{"compound": "Cd(OH)F", "space_group": "Pnma, no. 62", "method": "r²SCAN+rVV10", "shear modulus of elasticity [GPa]": 18, "modulus of elasticity [GPa]": 48}
{"compound": "Zn₂GeO₄", "space_group": "I4̄2d, no. 122", "method": "evGW0", "calculated electronic band gap [eV]": 5.07, "expt.": "Zn2GeO4 (R-3): band gap = 4.4 eV (powder, diffuse reflectance)"}
{"compound": "ZnTh2N2", "space_group": "I4/mmm", "method": "r²SCAN", "magnetic moment [Bohr magnetons per atom]": 0.00}
{"compound": "Ta₂S₃", "space_group": "P6₃/mmc, no. 194", "method": "r²SCAN", "mean atomic volume [A^3/atom]": 18.2}
{"compound": "HgBe₇Te₈", "space_group": "Pm, no. 6", "system": "hydrogen interstitial (Hᵢ)", "method": "the study of a defect (r²SCAN, against HSE06's band edges)", "energy of formation of the defect with the Fermi energy at the gap centre, in the growth limit that favours it [eV]": 1.36}
{"compound": "AcCuBi₂(112)", "space_group": "I4/mmm, no. 139", "method": "r²SCAN+rVV10", "remark": "perhaps lowered by a distortion", "surface energy γ [J/m2]": 0.81}
{"compound": "YNi₁₅Sb₄(131)", "space_group": "P4/m, no. 83", "method": "RPBE", "RPBE molecular adsorption energy of CO₂ [eV]": -0.48}
{"compound": "LiTh₂N₃", "space_group": "Immm, no. 71", "method": "HSE", "calculated minimum direct band gap [eV]": 1.08, "calculated Eg^SOC [eV]": 0.08}
{"compound": "MgHg2CdTe4", "space_group": "I-42m", "method": "the study of doping limits (r²SCAN+rVV10, against HSE06's band edges)", "n-type Fermi-level pinning position below the conduction band edge [eV]": -0.08, "p-type dopability limit above the valence band edge [eV]": 0.04}
{"compound": "LaTaO₄", "space_group": "C2/c, no. 15", "method": "HSE", "clamped-ion dielectric permittivity ε(∞)": 4.07, "wavenumber of the lowest optical phonon at the Γ point [cm^-1]": 100, "highest optical phonon frequency for q → 0 including the nonanalytic term [cm^-1]": 833, "expt.": "LaTaO4 (monoclinic P21/c): electronic permittivity = 4.63 (ceramic, 300 K, infrared reflectivity fit)"}
{"compound": "KY₄Th₃As₆Te₂", "space_group": "P6₃/mmc, no. 194", "method": "r²SCAN", "mean atomic volume [A^3/atom]": 28.0}
{"compound": "La3CuSnSe7", "space_group": "P63", "method": "r²SCAN+rVV10", "calculated electronic band gap [eV]": 1.58}
{"compound": "Lu₃Bi₁₃O₂₄(101̄1)", "space_group": "R3, no. 146", "method": "r²SCAN", "surface energy γ [J/m2]": 0.45}
{"compound": "Hf2Ta6N9", "space_group": "P-6m2", "method": "r²SCAN", "mass density [g/cm3]": 13.12, "atomisation energy per atom [eV per atom]": 7.30, "DOS at EF [per eV per atom]": 0.121}
{"compound": "TiAl3-type TaNi₃", "method": "r²SCAN", "bulk modulus [GPa]": 244}
{"compound": "Be2AlSi2N5", "space_group": "P21", "method": "r²SCAN", "magnetic moment [Bohr magnetons per atom]": 0.00}